DFT results

Crystal	Symmetry	System	observed	Method	Remark	Result
Ca2Pt3InAl4	P-4m2	neutral In interstitial, 30-atom cell, from the pure elements	-	PBEsol	-	formation energy E_f 1.5 eV
PtSbS	P2₁3, no. 198	S_Pt×, 24-atom cell	-	LDA	-	near-Fermi-level density of states (DOS, window half-width ≈ 0.4 eV) 0.438 states/eV per atom
CaTi₂Ir₂(100) slab	I4/mmm, no. 139	8.4 Å film	-	r2SCAN+SOC	-	near-Fermi-level density of states (DOS, window half-width ≈ 0.2 eV) 0.810 states/eV per atom
YPdNiIn	-	slab cut parallel to the (110) plane, about 9 Å thick, with Sn for the outermost In	-	HISS+SOC	-	vacuum work function 3.2 eV
BaGaAlTe₄	P4/nbm, no. 125	-	-	PET-OMat-S (machine-learned potential)	-	stiffness matrix element C44 12.46 GPa; VRH Poisson's ratio 0.243; vL (polycrystal) 2.670 km s⁻¹; speed of sound (shear waves, polycrystal) 1.555 km s⁻¹; Debye temperature ΘD from the average sound velocity 155.0 K
titanium monosilicide(010) slab	Cmcm, no. 63	14.0 Å film	-	HSE06	-	vacuum work function 3.5 eV
In	I4/mmm	-	volume 26.14 Å³/atom (diffraction)	AM05	-	average volume per atom 26 A^3/atom
Ni₄AgAl₅(110) slab	P4/mmm, no. 123	6.1 Å film	-	LDA	doubtful: it includes the strain energy of another functional's geometry	surface formation energy 1.8 J m⁻²